Computed values

1. Y4BiPdTe3 in No. 160: r²SCAN+rVV10 shear modulus 23 GPa, Young's modulus 63 GPa
2. Mn2PdO6 in Pbcn, double counting: following, bands: pbesol, kelvin: 600, wavelength: 633: PBEsol+DMFT at 600 K with no U on the anions, paramagnetic, at long wavelengths long-wave refractive index by DMFT 3.65
3. Sc3TiN4 in Cmmm, spin-orbit: if heavy: r2SCAN meta-GGA resistivity at 300 K of a square wire 8 nm wide in r2SCAN, with any correction for spin-orbit coupling 26.7 μΩ cm
4. Hf(CN2)2 in No. 15: DD-r²SCANH with spin-orbit coupling excess of the least direct gap over the band gap by DD-r2SCANH 0.41 eV
5. Mn3Co3GeSiP in No. 174: r2SCAN meta-GGA largest atomic moment 3.29 μB, magnetisation 1.25 T, size of the spin polarisation at Fermi level 49 %, lead of parallel spins over the best other order 56 meV per magnetic atom
6. rhombohedral BiI3: r²SCAN+rVV10 bulk modulus 12 GPa; vs experimental value: bulk modulus 14 GPa (trigonal layered R-3, synchrotron XRD in diamond anvil cell)
7. CuPt-ordered Ga0.5Al0.5As in No. 160: r2SCAN meta-GGA formation energy -0.54 eV per atom
8. Ta10Ga5GeC2 in No. 1: r2SCAN meta-GGA density 13.46 g/cm³, energy above competing phases 213 meV/atom, cohesive energy 6.53 eV/atom, states at Fermi level 0.44 per eV per atom
9. Be3WN4 in No. 31, temperature: 300: Boltzmann equation in r²SCAN mean lattice thermal conductivity at 300 K by the Boltzmann equation in r2SCAN 29.41 W/(m K), lattice thermal conductivity in r2SCAN at 300 K in the worst direction 26.1 W/(m K), ratio of the best direction's lattice thermal conductivity to the worst's at 300 K by the Boltzmann equation in r2SCAN 1.21, mean width of the phonons, as a share of their frequency, at 300 K by the Boltzmann equation in r2SCAN 0.57 %, share of the lattice thermal conductivity that is tunnelling between modes at 300 K by the Boltzmann equation in r2SCAN 0.88 %
10. tetragonal WSi2, spin-orbit: if heavy: the bands' velocities (r²SCAN, with PBEsol's spin-orbit correction) plasma energy in r2SCAN, with any correction for spin-orbit coupling 2.65 eV
11. IrAsS in No. 61: r²SCAN+rVV10 bulk modulus 185 GPa
12. Co3ZnTlSb12 in No. 148: r2SCAN meta-GGA volume 23.6 Å³ per atom
13. Sc4MgP4S in No. 139: r2SCAN meta-GGA formation energy -1.66 eV per atom
14. ordered Hf0.875Ti0.125O2 in No. 1: G0W0@r²SCAN, with spin-orbit coupling where it matters, averaged at 300 K, over all directions mean hole mass by G0W0 2.39 mₑ
15. ScZr4B4C3 in No. 164: GGA-PBEsol shear modulus 189 GPa, Young's modulus 441 GPa
16. rock-salt ScSe in Fm-3m: r2SCAN meta-GGA resistivity at 300 K of a square wire 8 nm wide in r2SCAN 73.5 μΩ cm
17. Cs2BaGeCl6 in Cm: r2SCAN meta-GGA density 3.34 g/cm³, energy above competing phases 58 meV/atom, cohesive energy 3.56 eV/atom
18. Ge3P4(110) in No. 121: r2SCAN meta-GGA surface energy 0.69 J/m²
19. Sr3Ca6Sn2GeS12 in No. 156: r²SCAN+rVV10 formation energy -1.96 eV per atom
20. kesterite Ag2ZnSnTe4: HSE06 hybrid DFT calculated least direct gap 0.90 eV, density 5.83 g/cm³, energy above competing phases -13 meV/atom
21. ScTiB4 in No. 47: r2SCAN meta-GGA formation energy -0.99 eV per atom
22. TaNbSiTe4 in No. 14: HSE06 hybrid DFT calculated band gap 0.28 eV
23. LiScNiGa in No. 216: r2SCAN meta-GGA bulk modulus 98 GPa
24. IOCl in No. 148: Boltzmann transport with scattering in proportion to the density of states (r²SCAN's bands fitted to HSE06's, with spin-orbit coupling) Seebeck coefficient with 10²¹ electrons per cm³ at 600 K, with scattering in proportion to the density of states -31 μV/K, Seebeck coefficient with 10²¹ holes per cm³ at 600 K, with scattering in proportion to the density of states 92 μV/K